Computed values

optPBE-vdW run on Cs6OSTe in #156 finished: average electron effective mass = 0.34 m_e
AM05 run on YCu2Ag2Zn2 in Imm2 (remark: doubtful: it includes the strain energy of another functional's geometry) finished: mixing energy relative to YCu4Zn2 and YAg4Zn2 in the I4/mmm structure = 25.28 meV per atom
DFT (PBEsol) run on Bi4GeSnZn2 in #82 finished: volume = 32.6 Å³/atom
r2SCAN meta-GGA run on C2GaSTi4 in #187 finished: cell parameter a = 3.136 angstrom, c = 12.27 angstrom, density = 5.042 g cm⁻³, mean distance to the closest neighbouring atom = 2.261 angstrom
r2SCAN meta-GGA run on bismuth metasilicate in #36 finished: volume = 14.0 Å³/atom
HSE06 hybrid DFT run on Cu-Au-Zn compound CuAu2Zn3 in #123 finished: volume = 15.0 Å³/atom
rSCAN run on Nb-Mo-Ru compound Nb2MoRu in #225 finished: formation energy = -0.29 eV/atom
DFT-LDA run on lead selenide (Pb3Se4) in #55 finished: frequency of the lowest Γ-point optical mode (negative values denote imaginary frequencies) = 25.98 cm-1
SOGGA11-X run on ordered Hg0.5Zn0.5Te in #115 finished: calculated band-gap energy = 2.50 eV
DD-RSH-CAM run on yttrium scandium indium nitride (YScInN3) in #156, -3% equibiaxial strain in (0001) finished: calculated smallest direct gap = 2.953 eV
DFT (PBEsol) run on CNZr4 in #65, -2% equibiaxial strain in (010) finished: calculated band-gap energy = 0.00 eV
BEEF-vdW run on potassium niobium telluride (KNbTe2) in #194 finished: formation energy = -0.62 eV/atom
DFT (PBEsol) run on ordered RuGa0.5Al0.5 in #123 finished: near-Fermi-level density of states (DOS, window half-width ≈ 0.2 eV) = 0.815 states/eV per atom, ⟨vF⟩ = 4.594 10⁵ m/s, arithmetic mean of the Voigt and Reuss shear moduli = 111.2 GPa, Hill Young's modulus EH = 286.4 GPa, single-crystal elastic constant C11 = 338.5 GPa, single-crystal elastic constant C12 = 169.3 GPa
PBE0-1/3+SOC run on cesium hexafluoroaurate in #166, +0.5% equibiaxial strain in (0001) finished: calculated smallest direct gap = 6.492 eV, E(ε) − E(0) = 0.078 meV per atom, mean in-plane stress (negative in compression) = 0.124 GPa
DFT-LDA run on S3Se3SnW2 in #8 (remark: doubtful) finished: average electron effective mass = 0.46 m_e
rVV10 run on seleninyl fluoride in #1, under an applied pressure of 1 GPa (remark: without LO-TO splitting) finished: maximum zone-center phonon frequency (no LO-TO splitting) = 926 cm-1
CAM-B3LYP run on CdPb4STe4 in #166, under an applied pressure of 4 GPa finished: calculated band-gap energy = 2.82 eV
HSE06 hybrid DFT run on RuCo2GeSi2 in P4mm finished: formation energy = -0.33 eV/atom
Hartree-Fock+SOC run on BiCa2O6Sb in #12, cell parameters taken from Ca2InSbO6 finished: calculated band-gap energy = 10.07 eV
r2SCAN meta-GGA run on MgPb3Se2Te2 in #160, cell parameters taken from Pb3CdSe2Te2 (remark: without LO-TO splitting) finished: maximum zone-center phonon frequency (no LO-TO splitting) = 207 cm-1
r2SCAN meta-GGA run on magnesium mercury oxide (Mg6HgO7) in #139 finished: volume = 10.4 Å³/atom
r2SCAN meta-GGA run on Al2Ga4As3Sb3 in P3m1 finished: frequency of the lowest Γ-point optical mode (negative values denote imaginary frequencies) = 33.32 cm-1, average lattice thermal conductivity at 300 K = 24.01 W m⁻¹ K⁻¹, 300 K lattice thermal conductivity (LTC) transverse to the c axis = 28.25 W m⁻¹ K⁻¹, isotropic average of the lattice thermal conductivity tensor at 300 K in the absence of isotopic disorder = 24.45 W m⁻¹ K⁻¹
r2SCAN meta-GGA run on CrFePt2Pd2Cu2 in C222 (remark: not the ground state) finished: magnetization M = 0.92 μB per atom
PBEsol+DMFT run on manganese silicide (Mn5Si) in #65, under an applied pressure of 8 GPa finished: largest screened d-shell local moment in the paramagnetic phase = 2.202 Bohr magnetons, maximum short-time (τ = 0) d-shell moment = 2.711 Bohr magnetons
DFT (PBEsol) run on Sn3PbO8 in Pm finished: average electron effective mass = 0.15 m_e
DFT (PBEsol) run on cesium potassium actinium telluride (Cs2KAc3Te6) in #12 finished: static relative permittivity = 12.5
r2SCAN meta-GGA run on lithium vanadium iodide (LiVI3) in #194 (remark: not the ground state) finished: magnetization M = 0.60 μB per atom
r2SCAN meta-GGA run on Ca-Zn-Ag compound CaZn2Ag2 in #139 finished: volume = 20.0 Å³/atom
HSE12s+SOC run on niobium tungsten ruthenium carbide (NbW2RuC4) in #35 finished: calculated band-gap energy = 0.00 eV
r2SCAN meta-GGA run on Al3BN4 in #215, +1% equibiaxial strain in (110) finished: E(ε) − E(0) = 3.095 meV per atom, mean in-plane stress (negative in compression) = 5.313 GPa
DFT (PBEsol) run on CZTS in #82, +3.6% equibiaxial strain in (001) (remark: without LO-TO splitting) finished: maximum zone-center phonon frequency (no LO-TO splitting) = 322 cm-1 [expt.: unstrained Cu2ZnSnS4 (I-4): highest zone-centre phonon 352 cm⁻¹ (single crystal, polarised Raman scattering)]
r2SCAN+SOC run on Ca-Ir-Sn compound CaIrSn in #129, under an applied pressure of 1.5 GPa finished: calculated band-gap energy = 0.00 eV